Formula & Symmetry & Case & Method & Remark & Result & lab value \\
\hline
LaNdH$_{6}$ (lanthanum neodymium hydride) & R$\bar{3}$m & - & PET-OMat-S (machine-learned potential) & - & lowest zone-centre optic mode frequency (negative when imaginary) 56.44 cm^-1 & - \\
VO2 & Fm-3m & - & MACE-MPA-0 (machine-learned potential) & - & volume 9.2 Å³ per atom & VO2 (P21/c): volume = 9.79 Å³/atom (diffraction) \\
Ga$_{2}$NSb & P3m1 & at the lattice parameters of Ga$_{2}$NAs & DFT-PBE & - & DOS near E$_{F}$ (about ±0.4 eV) 0.253 states/eV per atom & - \\
L12 Ni$_{3}$Mn & - & - & AM05 & - & stiffness matrix element C44 151.3 GPa; maximum local spin moment 3.026 μ_B; Voigt-Reuss-Hill Poisson ratio ν$_{VRH}$ 0.273; longitudinal sound speed in the polycrystalline material 6.209 km s⁻¹; polycrystalline shear wave velocity 3.470 km s⁻¹; θ$_{D}$ from elastic constants 521.5 K & ordered moment = 3.2 μB (for Mn, ordered alloy) \\
ordered Si$_{0.5}$Ge$_{0.5}$ & Pmma & (100) biaxial strain, ε = -1% & Tersoff (force field) & - & E$_{strain}$ 2.533 meV atom⁻¹; average of the two in-plane principal stresses (tension taken as positive) -1.932 GPa & - \\
beta′-MgAg & - & - & DFT-PBE & - & E$_{f}$ -0.26 eV per atom & formation enthalpy = -36.9 kJ/mol (273 K, tin solution calorimetry) \\
TaMo$_{3}$Te$_{8}$ (tantalum molybdenum telluride) & - & 2D sheet & DFT (r2SCAN) & - & workfunction 5.06 eV & - \\
As3Sb & Pm & at 2 GPa & PBE+D3(BJ) & - & lowest zone-centre optic mode frequency (negative when imaginary) 61.01 cm^-1 & - \\
HgZnS2 & P3m1 & +1.6% uniaxial strain along [0001], other dimensions held & HSE06@PBE & - & calculated smallest direct gap 1.210 eV & - \\
Li2MnV3O8 & R3m & at 8 GPa & PW91 & doubtful: the gap is so narrow that the bands may be inverted & direction-averaged hole mass m$_{h}$ (harmonic mean) 1.953 m_e & - \\
VPtTe$_{4}$ (vanadium platinum telluride) & P2/m & - & vdW-DF-cx & - & DOS near E$_{F}$ (about ±0.2 eV) 0.611 states/eV per atom; near-E$_{F}$ spin polarization 47.26 %; maximum local spin moment 1.567 μ_B & - \\
intermetallic IrCu & Pm$\bar{3}$m & - & DFT (r2SCAN) & - & DOS near E$_{F}$ (about ±0.2 eV) 1.739 states/eV per atom; average electron speed at the Fermi level 3.184 10⁵ m/s; E − E(P$\bar{1}$) -141.9 meV atom⁻¹ & - \\